samarium scandate [Pnma] by PBE+D3 => electronic permittivity 4.83
Tl4CdI6 (thallium cadmium iodide) [P4/mnc] by rev-vdW-DF2 => volume 37.0 Å³ per atom; vs experimental value: volume = 37.12 Å³/atom (diffraction)
α-IrV by BEEF-vdW => magnetic moment 0.00 μB per atom
bismuth zinc oxyborate [Pba2] by r2SCAN+rVV10 => lattice constant a 10.784 Å, lattice constant b 10.934 Å, lattice constant c 4.890 Å; vs experimental value: a = 10.823, b = 11.016, c = 4.884 Å (293 K, diffraction, on the paper's own axes)
tetragonal strontium carbide by BLYP => volume 20.1 Å³ per atom; vs experimental value: volume = 19.09 Å³/atom (diffraction)
cerium tetraboride [P4/mbm] by DFT-HSE06 => formation energy -0.62 eV per atom
iron(II) bromide [P-3m1] by r2SCAN+rVV10 => lattice constant a 3.735 Å, lattice constant c 6.191 Å; vs experimental value: a = 3.772 Å (CdI2 type)
CeNaP2Se6 [P21/c] by BEEF-vdW => spin moment of Ce 1.02 μB
BaV6O11 (barium vanadium oxide) [P63/mmc] by vdW-DF2 => theoretical band gap 0.00 eV
fluorite-type strontium chloride [Fm-3m] by PET-OMAD, Reuss's bound at 300 K, on a structure that the potential relaxed and DFT didn't => bulk modulus 34 GPa; vs experimental value: bulk modulus = 33.5 GPa (fluorite, single crystal, 300 K, adiabatic, Hill average from single-crystal elastic constants, ultrasonic pulse)
Fe2TiO4 [Imma] by HSEsol => theoretical least direct gap 1.25 eV; vs experimental value: Fe2TiO4 (Fd-3m): band gap = 2.2 eV
Ba4B11O20F [Cmc21] by r2SCAN+D4 => lattice constant a 18.797 Å, lattice constant b 10.677 Å, lattice constant c 8.611 Å; vs experimental value: a = 18.811, b = 10.715, c = 8.603 Å (296 K, diffraction, on the paper's own axes)
langasite-type CTGS by revPBE+D3 => isotropic shear modulus 38.5 GPa, isotropic Young's modulus 103 GPa, isotropic Poisson's ratio 0.334, elastic constant C11 147 GPa, elastic constant C12 71.1 GPa, elastic constant C13 73.8 GPa; vs experimental value: C11 = 152 GPa (langasite type, single crystal, 298 K, resonance-antiresonance), C12 = 83.15 GPa (4.2 K, ultrasonic pulse-echo), C13 = 85.5 GPa (impedance and pulse-echo)
defect chalcopyrite zinc thiogallate, on the r2SCAN structure by evGW0 => theoretical least direct gap 4.17 eV
PdCrO2 [R-3m] by BEEF-vdW => lattice constant a 2.967 Å, lattice constant c 18.399 Å; vs experimental value: a = 2.923, c = 18.093 Å (delafossite, 300 K, hexagonal setting, synchrotron X-ray powder diffraction)
red lead [P42/mbc] by DFT-HSE06 => lattice constant a 8.944 Å, lattice constant c 6.609 Å; vs experimental value: a = 8.815, c = 6.565 Å (minium)
cesium manganese bromide [P63/mmc] by optB86b-vdW => spin moment of Mn 4.34 μB; vs experimental value: ordered moment = 3.5 μB (CsNiCl3 type, for Mn, 4.5 K)
potassium triborate [P21/c] by vdW-DF-cx => volume 12.1 Å³ per atom
defect chalcopyrite cadmium indium telluride by LAK => formation energy -0.56 eV per atom
xenotime yttrium phosphate [I41/amd] by PBE0 => volume 11.9 Å³ per atom; vs experimental value: volume = 11.87 Å³/atom (diffraction)
melilite-type CdSr2Ge2OS6 by r2SCAN+rVV10 => formation energy -1.42 eV per atom
hexagonal phosphorus pentoxide by r2SCAN+D4 => volume 13.8 Å³ per atom; vs experimental value: volume = 14.59 Å³/atom (diffraction)
LiCAF [P-31c] by HSEsol => theoretical band gap 10.20 eV; vs experimental value: optical gap = 10.7 eV (optical absorption edge)
olivine-type Mg2GeSe4 by optB88-vdW => lattice constant a 13.550 Å, lattice constant b 7.879 Å, lattice constant c 6.383 Å